Computed values

double perovskite Sr2NiMoO6(1 0 0) (I4/m, #87), 8.4 Å film by GGA-PBE (remark: not the ground state) => net magnetic moment μ 0.1 μB per atom
HfTiV2O8 (Cm, #8) by HSE => net magnetic moment μ 0.2 μB per atom
Co2Pd, (110) film, about 7 Å thick ({100} on the underlying cubic axes), with Ag for the outermost Pd by GGA-PBEsol => net magnetic moment μ 1.2 μB per atom
D03 Fe3Ga(1 1 0), 8.0 Å film by PW91 => net magnetic moment μ 1.6 μB per atom
VFe, (110)-oriented slab, about 10 Å thick by GGA-PBEsol (remark: doubtful) => net magnetic moment μ 0.2 μB per atom
Hf3ZrMn8 (P3m1, #156) by GGA-PBEsol => net magnetic moment μ 0.3 μB per atom
CaCo2As2(1 0 1) (I4/mmm, #139), 11.2 Å film by GGA-PBE => net magnetic moment μ 0.1 μB per atom
CoFe (Cmme, #67) by PW91 => net magnetic moment μ 2.1 μB per atom; vs experimental value: CoFe (CsCl type (B2), Pm-3m): saturation moment per atom = 2.35 μB (atomically ordered)
HfMoWTiO8 (Pmmm, #47) by MS2 => net magnetic moment μ 0.3 μB per atom
Fe5ZnO8 (F-43m, #216) by RPBE (remark: not the ground state) => net magnetic moment μ 0.6 μB per atom; vs experimental value: Zn0.5Fe2.5O4 (alloy, spinel, Fd-3m): saturation moment per atom = 0.829 μB
MnFe2Co2(0 0 1) (Immm, #71), 18.4 Å film by r²SCAN+rVV10 => net magnetic moment μ 2.4 μB per atom
TiAu2, (001)-oriented slab, about 13 Å thick, with Ag for the outermost Au by LDA (VWN) (remark: doubtful) => net magnetic moment μ 0.0 μB per atom
MoCoSi (F-43m), (110) surface, 9.8 Å film by GGA-PBE => net magnetic moment μ 0.0 μB per atom
Ti3AlCrN5 (Cm, #8) by GGA-PBEsol => net magnetic moment μ 0.1 μB per atom
FeRu(0 0 1) (Fd-3m, #227), 7.3 Å film by optB88-vdW (remark: not the ground state) => net magnetic moment μ 1.1 μB per atom
Mn3Sn(0001) (P63/mmc, #194), 8.5 Å film by GGA-PBEsol => net magnetic moment μ 1.6 μB per atom
TiNbO4(1 0 0) (I-4m2, #119), 3.9 Å film by GGA-PBEsol (remark: doubtful) => net magnetic moment μ 0.0 μB per atom
MnS (Fm-3m, #225) by GGA-PBEsol => net magnetic moment μ 1.8 μB per atom
HfVS4 (P2/m) by DFT-LDA => net magnetic moment μ 0.1 μB per atom
Mn3Fe3GaP (P-4m2, #115) by GGA-PBEsol => net magnetic moment μ 1.4 μB per atom
bcc Fe(1 1 1), 4.0 Å film by GGA-PBEsol => net magnetic moment μ 2.7 μB per atom
Ni2Ag3, (100)-oriented slab, about 8 Å thick by GGA-PBEsol => net magnetic moment μ 0.1 μB per atom
VSn2S3Se3 (Cm, #8), 2D sheet, 2 layers by PBE+D3(BJ) => net magnetic moment μ 0.1 μB per atom
Sr3MgIrO6 (R-3c, #167) by HSE => net magnetic moment μ 0.1 μB per atom
CoAgCu2(11-20) (P-6m2, #187), 5.2 Å film by GGA-PBEsol => net magnetic moment μ 0.4 μB per atom
L12 Ni3Fe (Pm-3m, #221) by DFT-LDA => net magnetic moment μ 1.2 μB per atom; vs experimental value: saturation moment per atom = 1.2 μB (Cu3Au type, 0 K, ordered state)
MgFeF4(0 1 0) (Cmmm, #65), 3.4 Å film by GGA-PBEsol => net magnetic moment μ 0.7 μB per atom
CrTaO4 (Cmmm, #65) by GGA-PBE => net magnetic moment μ 0.5 μB per atom
FeNi (P-6m2, #187) by vdW-DF-C09 => net magnetic moment μ 1.6 μB per atom; vs experimental value: Fe0.5Ni0.5 (alloy, Fm-3m): saturation moment per atom = 1.65 μB (magnetisation)
CoO, (001) film, about 12 Å thick, with Mg for the outermost Co by DFT-LDA => net magnetic moment μ 1.0 μB per atom
B20 MnSi(0 0 1) (P213, #198), 6.7 Å film by DFT-LDA => net magnetic moment μ 0.8 μB per atom
PdAu, (11-20)-oriented slab, about 7 Å thick ({110} on the underlying cubic axes), with Ni for the outermost Pd by GGA-PBE => net magnetic moment μ 0.2 μB per atom